First-principles data

rhombohedral CaBi2HfO6 in No. 146 was studied in hybrid DFT (HSE06), where its calculated Eg^dir equals 4.489 eV. Within PBEsol0, orthorhombic HfTi2Os3Al6 in No. 44 (remark: doubtful) is found to have a calculated Eg^dir of 1.244 eV. Within hybrid DFT (HSE06), Pb5S2Se2Te in R3m (+2% uniaxial strain along [0001], other dimensions held) is found to have a calculated Eg^dir of 1.035 eV, an E_strain of 2.110 meV/atom and a longitudinal stress in uniaxial tension (+) or compression (−) of 0.954 GPa. monoclinic KAgZn3O4 in No. 8 was studied in hybrid DFT (HSE06), where its calculated Eg^dir equals 1.808 eV. MgZnO2 in Pmn21 (-0.8% biaxial strain in the (001) plane) was studied in DFT (r2SCAN), where its calculated Eg^dir equals 2.254 eV. When MgZnO2 (alloy, P63mc) is measured, the band gap is 4.5 eV (film). monoclinic Rb2ZrCl2Br4 in No. 12 ([010] axis strained uniaxially by -1%) was studied in SCAN, where its calculated Eg^dir equals 3.252 eV. tetragonal Si7C in No. 115 was studied in M06-SX (remark: doubtful), where its calculated Eg^dir equals 0.208 eV. rhombohedral Hg2Be3S5 in No. 160 was studied in GW (G0W0 from r²SCAN), where its calculated Eg^dir equals 1.956 eV.